Formula & Symmetry & experiment & Theory & Remark & Result \\
\hline
trigonal ZnMg2O3 & P-3m1 & - & hybrid DFT (HSE06) & - & theoretical direct gap E_g^dir 5.08 eV \\
cubic BeRb2SiO4 & F-43m & - & DFT (r2SCAN) & - & theoretical direct gap E_g^dir 5.60 eV \\
ilmenite KSbO3 & - & - & hybrid DFT (HSE06) & - & theoretical direct gap E_g^dir 4.62 eV \\
Mg2GeSe4 & I-4 & Mg2GeSe4 (orthorhombic, Pnma): band gap 2.02 eV (single crystal) & hybrid DFT (HSE06) & - & theoretical direct gap E_g^dir 2.61 eV \\
NbO2Cl & P21/m & - & hybrid DFT (HSE06) & - & theoretical direct gap E_g^dir 3.55 eV \\
2H-CdI2 & P-3m1 & CdI2 (P63mc): smallest direct gap 3.8 eV (at an unstated temperature, by optical reflectivity, on a single crystal) & r2SCAN+rVV10 & - & theoretical direct gap E_g^dir 3.10 eV \\
LiAlSi & F-43m & - & DFT (r2SCAN) & - & theoretical direct gap E_g^dir 1.97 eV \\
Sr3SbBO3 & P63/mmc & - & hybrid DFT (HSE06) & - & theoretical direct gap E_g^dir 3.03 eV \\
triclinic MoUO6 & P-1 & - & hybrid DFT (HSE06) & - & theoretical direct gap E_g^dir 3.02 eV \\
cubic SnTe3O8 & Ia-3 & - & hybrid DFT (HSE06) & - & theoretical direct gap E_g^dir 4.65 eV \\
Rb2LiScCl6 & Fm-3m & - & hybrid DFT (HSE06) & - & theoretical direct gap E_g^dir 5.35 eV \\
rhombohedral GaLaO3 & - & GaLaO3 (Pnma): band gap 4.4 eV; GaLaO3 (perovskite, Pnma): density 7.208 g/cm³ (from unit-cell volume) & hybrid DFT (HSE06) & - & theoretical direct gap E_g^dir 5.62 eV; mass per unit volume 7.25 g/cm3; energy relative to competing phases 12 meV/atom \\
trigonal CuTmS2 & P3m1 & - & DFT (r2SCAN) & 4f levels left out & theoretical direct gap E_g^dir 2.34 eV \\
hexagonal InI3O9 & P6_3 & - & HSE06+D3 & - & theoretical direct gap E_g^dir 5.08 eV; mass per unit volume 5.23 g/cm3; energy relative to competing phases 12 meV/atom \\
cubic Na3SbSe4 & - & - & hybrid DFT (HSE06) & - & theoretical direct gap E_g^dir 1.93 eV \\
orthorhombic ZrTeSe4 & Cmc2_1 & - & optB86b-vdW & - & theoretical direct gap E_g^dir 0.35 eV \\